Formula  Space group  System  Functional  Remark  Calculated energy band gap [eV]  observed
BiSbSeTe2  R3m  atomically thin sheet, 1-layer-thick film  PBEsol+D3(BJ)+SOC  -  0.32  -
intermetallic AgCuAl  Imm2  -  r²SCAN+rVV10  -  0.00  -
tungsten molybdenum oxide (WMoO6)  Pm  -  vdW-DF  -  1.41  -
L10 NiFe  -  (110) face, 5.3 Å slab  DFT-LDA  -  0.00  -
rock-salt ZnO  Fm-3m  -  HSE06@PBE  -  2.44  ZnO (phase not stated): band gap = 3.37 eV (intrinsic ZnO)
intermetallic CsK2Na  P4/mmm  -  WC  -  0.00  -
hexagonal trisodium bismuthide  P6_3/mmc  (0001) face, 9.6 Å slab  DFT (PBE)  -  0.15  Na3Bi (6-layer polytype, P63/mmc): band gap = 0.07 eV (film, 4 layers, 4.5 K, scanning tunnelling spectroscopy)
nickel cadmium antimonide (NiCdSb4)  P2_1/c  -  DFT (PBE)  -  0.00  -
vacancy-ordered double perovskite rubidium hexachlorostannate(IV)  -  -  GW (G0W0 from PBE)  -  5.03  optical gap = 4.42 eV (powder, diffuse reflectance)
GeBiSbTe4  R3m  sheet, 2 layers  HSEsol  -  0.75  bulk GeBiSbTe4 (trigonal, R-3m): band gap = 0.2 eV
rhombohedral AgBiSe2  R-3m  -  DFT (PBEsol)  doubtful: the gap is so narrow that the bands may be crossed or inverted  0.05  AgBiSe2 (P-3m1): band gap = 0.6 eV (at an unstated temperature)
YInTe2Cl2  Pc  atomically thin sheet, 1-layer-thick film  DFT-LDA  -  1.70  -
lead tin telluride (Pb4SnTe5)  R-3m  (11-20) face, 9.1 Å slab  optB88-vdW  -  0.82  Pb0.8Sn0.2Te (alloy, Fm-3m): band gap = 0.21 eV (300 K, p-type, near-surface region, from extrapolation of capacitance curve, electrolyte capacitance-voltage)
zinc-blende cadmium monosulfide  F-43m  (110) face, 16.5 Å slab  WC  -  1.52  bulk CdS (zincblende, F-43m): band gap = 2.4 eV (300 K, direct)
intermetallic LiRuGa2  -  thin film exposing the (110) face, t ≈ 11 Å, outermost Ga atoms replaced with In  DFT-LDA  -  0.00  -
niobium sulfide (Nb3S4)  P6_3/m  (0001) face, 8.4 Å slab  DFT (PBEsol)  -  0.00  bulk Nb3S4 (P63/m): band gap = 0 eV (a metal, no gap)
calcium zirconium sulfide  Pnma  -  HSE06@PBE  -  1.48  -
intermetallic Rh3CuPd2  P-62m  -  revPBE  -  0.00  -
GaBP2  R3m  -  optB88-vdW  -  0.45  -
Sb2SeTe2  R-3m  atomically thin sheet, 2 ML  HSEsol  -  0.62  bulk Sb2SeTe2 (alloy, R-3m): band gap = 0.42 eV (98 K, FTIR)
RbKGeF6  P3m1  (11-20) face, 8.8 Å slab  HSE06@PBE  -  7.53  -
TiSi3O8  P3m1  -  HSEsol  -  5.99  -
intermetallic Li3InGa  -  thin film exposing the (11-20) face, t ≈ 9 Å, outermost In atoms replaced with Al  RPBE  -  0.00  -
intermetallic TiTaRu2  Fm-3m  (110) face, 4.4 Å slab  DFT (PBEsol)  -  0.00  -
GaAl2As2Sb  P3m1  (11-20) face, 4.1 Å slab  HSE06 hybrid DFT  -  2.32  -
LiSbTe2  P-42_1m  (100) face, 3.7 Å slab  DFT (PBEsol)  -  0.00  -
Nb2W2S5Te3  Cm  -  PBE+D3(BJ)  -  0.00  -
In2SbCl  P-6m2  atomically thin sheet, 1-layer-thick film  HSE06 hybrid DFT  -  1.45  -
Ge3Si2C3  P3m1  (11-20) surface, 6.6 Å film  DFT (PBE)  -  0.00  -
B3As2Sb  P3m1  -  HSEsol  -  1.28  -
hafnium niobium nitride (Hf2NbN3)  Cmcm  (001) face, 4.5 Å slab  DFT (PBEsol)  -  0.00  -
HfTe5  Cmcm  sheet, 2 layers  HSE06 hybrid DFT  doubtful: the step to a band edge, which was taken from another method's bands, may not hold here  0.17  bulk HfTe5 (Cmcm): band gap = 0.03 eV (single crystal, 185 K, ARPES)